Computed values

Bi14WO24 [P1, #1]
functional: r²SCAN
formation energy: -1.41 eV atom⁻¹

Co7RhPd24 [Pm-3m, #221]
functional: r²SCAN
bulk modulus B0: 181 GPa

Y7GaCr8Te8O48 [P-1, #2], (101) surface
functional: r2SCAN+U
remark: may be polar
E_surf: 1.30 J m⁻²

Tm2InTe [Cmcm, #63]
functional: r2SCAN+rVV10
formation energy: -1.06 eV atom⁻¹

La5Mo2O12 [C2/m, #12]
functional: r²SCAN
average volume per atom: 15.3 Å3/atom

CoIn7V8O28 [P1, #1]
functional: r2SCAN+U
bulk modulus B0: 123 GPa

Dy2GaSi [P21/m]
functional: r²SCAN
average volume per atom: 22.6 Å3/atom

ZrNBr [R-3m, #166]
functional: r2SCAN+rVV10
mass per unit volume: 5.47 g/cc
energy relative to the most stable decomposition products: -189 meV atom⁻¹
cohesive energy per atom: 6.03 eV atom⁻¹

Hf7TiO16 [P1, #1]
functional: r2SCAN+rVV10
calculated electronic band gap: 3.43 eV

Rb2NiO2 [I4/mmm]
functional: r2SCAN+U+rVV10
average volume per atom: 22.0 Å3/atom
observed: volume = 22.82 Å³/atom (diffraction)

La2(CN2)3 [C2/m]
functional: r²SCAN
formation energy: -0.92 eV atom⁻¹
observed: La2(CN2)3 (phase not stated): formation enthalpy = -229 kcal/mol, or -0.903 eV/atom (298 K)

CdI2-type GeI2
functional: rev-vdW-DF2
average volume per atom: 35.7 Å3/atom
observed: GeI2 (P-6m2): volume = 32.94 Å³/atom (diffraction)